Computed values

DFT-r2SCAN predicts that Cd3HgTeSe3 in R3m has a high-frequency dielectric constant ε∞ (r2SCAN) of 8.21. r2SCAN+U+rVV10 predicts that the CoKO2 (10-17) surface in R-3m (non-spin-polarized) has a surface formation energy of 1.03 J/m². a hybrid's calculation of manganese's light (HSE06 ΔSCF on r2SCAN+U's structure, scaled to measurement) gives ScZnLiO3 in Pnma a photon energy of Mn(II) emission of 1.56 eV. DFT-r2SCAN gives Ti5GeC2N2 in R-3m (face: (1 0 13)) a surface energy weighted by Wulff facet area fractions of 1.52 J/m², a flatness of the equilibrium crystal habit of 1, a degree of elongation of the equilibrium particle shape of 1.09, an equilibrium crystal shape (ECS) sphericity Ψ of 0.82, an energy of formation of a 5 nm nanocrystal of -1.170 eV per atom and a relative surface area of the {1 0 13} family on the equilibrium crystal shape (ECS) of 0.00 %. r2SCAN+U gives CoVO4 in Cmcm (element: O) an O vacancy formation energy E_vac at the surface of 0.33 eV. DFT-r2SCAN predicts that Cu2CdGe3S8 in C2 has a V/N of 21.4 A^3/atom. DFT-r2SCAN predicts that TiV2W4Tl in I4/mmm has a formation energy from the elements of -0.02 eV per atom. DFT-HSE06 gives Bi3Sr5O in I4/mcm a computed direct gap Eg^dir of 0.13 eV. r2SCAN+U predicts that orthorhombic perovskite CrScO3 has a formation energy from the elements of -3.14 eV per atom. DFT-HSE06 gives Sc2Zr5O13 in R3 a computed direct gap Eg^dir of 5.64 eV, a density of 5.53 g/cc and a signed distance to the hull of all other phases (positive above) of 44 meV atom⁻¹. In experiments on Sc2Zr5O13 (R-3), the density is 5420 kg/m³. DFT-HSE06 predicts that Bi2BaO6 in P-31m has a computed direct gap Eg^dir of 2.86 eV and a computed band-gap energy (incl. SOC) of 2.85 eV. In experiments on it, the band gap is 1.93 eV (PbSb2O6 type) and the optical gap is 2.6 eV (diffuse reflectance). DFT-r2SCAN gives W7In8Se15S7 in P3 a V/N of 26.4 A^3/atom. DFT-r2SCAN predicts that AgAl3As2S2 in Pmc21 has a shear modulus G of 29 GPa and an elastic modulus (E) of 76 GPa. DFT-r2SCAN predicts that Ba4B11O20F in Cmc21 has a magnetic moment per atom of 0.00 μ_B/atom. r2SCAN+U gives NaCu3O4 in Pm-3n a shear modulus G of 46 GPa and an elastic modulus (E) of 127 GPa. an optimally tuned hybrid with spin-orbit coupling gives PaCu2CsSe4 in C2/m a computed band-gap energy of 1.90 eV. r2SCAN+U predicts that VAlO4 in Cmcm has a bulk modulus B of 122 GPa. DFT-r2SCAN gives B19 WIr in Pmma a density of 21.02 g/cc, a signed distance to the hull of all other phases (positive above) of -26 meV atom⁻¹, a cohesion energy of 7.84 eV per atom and a density of states at the Fermi energy of 0.59 per eV per atom. r2SCAN+rVV10 gives RaSnAs2 in I4/mcm a bulk modulus B of 43 GPa. r2SCAN+rVV10 predicts that Cu2CaSiSe4 in I-42m has a density of 4.69 g/cc, a signed distance to the hull of all other phases (positive above) of 70 meV atom⁻¹ and a cohesion energy of 4.05 eV per atom. r2SCAN+rVV10 gives ordered Ba0.2Sr0.8O in C2/m a density of 5.31 g/cc, a signed distance to the hull of all other phases (positive above) of 17 meV atom⁻¹ and a cohesion energy of 5.41 eV per atom. DFT-r2SCAN predicts that Ba2YTcO6 in Fm-3m has a density of 6.32 g/cc, a signed distance to the hull of all other phases (positive above) of -36 meV atom⁻¹, a cohesion energy of 6.04 eV per atom and a density of states at the Fermi energy of 0.47 per eV per atom. r2SCAN+rVV10 predicts that Cd4ZnTe5 in I-4 has a magnetic moment per atom of 0.00 μ_B/atom. HSE06+D3 gives HfCu2Cl6 in R-3 a formation energy from the elements of -1.41 eV per atom. DFT-r2SCAN predicts that Ta3Al2Si2S12 in P-62m has a shear modulus G of 22 GPa and an elastic modulus (E) of 55 GPa. PBE0 gives Sc2BaO4 in Cmcm a V/N of 13.4 A^3/atom. As measured, Sc2BaO4 (C2/c) has a volume of 14.05 Å³/atom (diffraction). DFT-r2SCAN predicts that the In5Ti12C8 (0001) surface in P-6m2 (remark: on (0001), next to In) has an energy barrier for dissociating gaseous H2O on the surface (r²SCAN) of 1.01 eV, a r2SCAN E_act for H2O_ads dissociation of 1.22 eV, a r2SCAN transition-state energy for H2O dissociation of 1.01 eV and an adsorption energy ΔE_ads of H2O dissociated into neighboring fragments, calculated with r2SCAN of 0.24 eV. DFT-r2SCAN gives the (210) surface of LiNi2Ga3 in P4/mmm (no spin) (remark: perhaps lowered by a distortion) a surface formation energy of 0.99 J/m². the study of doping limits (r2SCAN+rVV10, against HSE06's band edges) predicts that ordered Hg0.5Cd0.5As2 in F222 has an n-type dopability limit below the conduction-band minimum (CBM) of -0.50 eV. r2SCAN+rVV10 predicts that La2BaTe4 in I-42d has a formation energy from the elements of -1.96 eV per atom. DFT-r2SCAN predicts that Rb6OSeF2 in R-3 has a formation energy from the elements of -1.79 eV per atom. r2SCAN+rVV10 predicts that the Sc2YGe6SbTe12 (112) surface in C2/m (remark: perhaps lowered by a distortion) has a surface formation energy of 0.51 J/m².